Simulation summary

We ran r2SCAN meta-GGA on tetragonal ReGa₃ (P4₂/mnm) and found that its mean atomic volume is 18 Å^3/atom. We ran r2SCAN meta-GGA on tetragonal Li₂In₃ (P4/mmm) and found that its mean atomic volume is 21 Å^3/atom. We ran r²SCAN+rVV10 on cubic Mg₂NiSn (Fm-3m) and found that its mean atomic volume is 18 Å^3/atom. When monoclinic Ca₄BiO(BO₃)₃ (Cm) is calculated with r2SCAN meta-GGA, the mean atomic volume is 13 Å^3/atom. We ran r2SCAN meta-GGA on tetragonal RaWO₄ (I4₁/a) and found that its mean atomic volume is 18 Å^3/atom. We ran r2SCAN meta-GGA on Ca5MgTi6O18 (P3) and found that its mean atomic volume is 12 Å^3/atom. We ran r2SCAN meta-GGA on SrCaTi2O6 (Ama2) and found that its mean atomic volume is 12 Å^3/atom. We ran HSE06 hybrid DFT on rhombohedral BeTiO₃ (R-3c) and found that its mean atomic volume is 9 Å^3/atom. When AlIBr2 (Cm) is calculated with rev-vdW-DF2, the mean atomic volume is 30 Å^3/atom. When tetragonal Ag₂PbBr₄ (I4/mmm) is calculated with r2SCAN meta-GGA, the mean atomic volume is 29 Å^3/atom. When trigonal CaMnCdP₂ (P3m1) is calculated with r2SCAN meta-GGA, the mean atomic volume is 21 Å^3/atom. When tetragonal Sr₂CaWO₆ is calculated with HSE06 hybrid DFT, the mean atomic volume is 14 Å^3/atom. In experiments on Sr2CaWO6 (P21/c), the volume is 13.84 Å³/atom (293 K, diffraction). We ran r2SCAN meta-GGA on trigonal Li₂ZnW₂N₄ (P3m1) and found that its mean atomic volume is 10 Å^3/atom. When trigonal Ba₃SrAs₂ (P-3m1) is calculated with r2SCAN meta-GGA, the mean atomic volume is 52 Å^3/atom. When tetragonal Li₂YAu₄ (I4/mmm) is calculated with DFT (PBE), the mean atomic volume is 19 Å^3/atom. We ran r²SCAN+rVV10 on hexagonal Ca₅Pt₃Au₂As₅ (P-6m2) and found that its mean atomic volume is 22 Å^3/atom.